First-principles data

SiPb (I-4m2)
functional: PBEsol
D(E) averaged from about 0.2 eV below to about 0.2 eV above EF: 0.464 states/eV per atom
mean magnitude of the group velocity on the Fermi surface: 11.96 10⁵ m/s

AgCs2SbCl6 double perovskite (Fm-3m)
functional: r²SCAN
orientationally averaged effective hole mass (harmonic average): 0.411 m0

Ti2BiNaO6 (P4mm), at a pressure of 2 GPa
functional: LDA
calculated bandgap: 2.2 eV
measured: Ti2BiNaO6 (alloy, R3c) at ambient pressure: band gap 3.26 eV (diffuse reflectance)

Zn2SSe (P3m1)
functional: PBEsol+D3(BJ)
E_f: -0.7 eV/atom

PbHfBa2O6 (P4/mmm)
functional: PBE
volume per atom: 16 Å3/atom

SnPbBa2O6 (P4/mmm), ε_biax = -0.5% in the (001) plane
functional: r²SCAN
strain energy Es: 0.853 meV per atom
direction-averaged in-plane stress σip (positive for tension): -1.500 GPa

NbYO4 (I4_1md)
functional: PBE
calculated density: 5.058 g/cm³
mean distance to the closest neighbouring atom: 2.014 Å
lattice constant a: 6.981 Å
c-axis length: 6.623 Å
average distance from the Y site to its 6 nearest neighbors: 2.252 Å
measured: NbYO4 (C2/c): density 5.52 g/cm³

AuCs3S (P6_3/mmc)
functional: r²SCAN
orientationally averaged effective hole mass (harmonic average): 3.538 m0

SiWO5 (Pm)
functional: r²SCAN
remark: doubtful: it includes the strain energy of another functional's geometry
E_f: -2.3 eV/atom

WSSe (Pm), -3.6% biaxial strain parallel to (001), zero out-of-plane strain
functional: PBE+D3(BJ)
remark: without LO-TO splitting
top zone-centre optical mode: 435 1/cm
measured: WSSe (P3m1): highest zone-centre phonon 422 cm⁻¹ (film, 1 layer, 10 K, Raman)

B1 CrN
functional: PET-OMat-S (machine-learned potential)
remark: not the ground state
K0: 201 GPa
measured: bulk modulus 257 GPa (powder, 300 K, synchrotron X-ray diffraction in a large-volume press)

TiLa2O5 (Pnma), ε_biax = +1% in the (010) plane
functional: r2SCAN0
calculated bandgap: 6.2 eV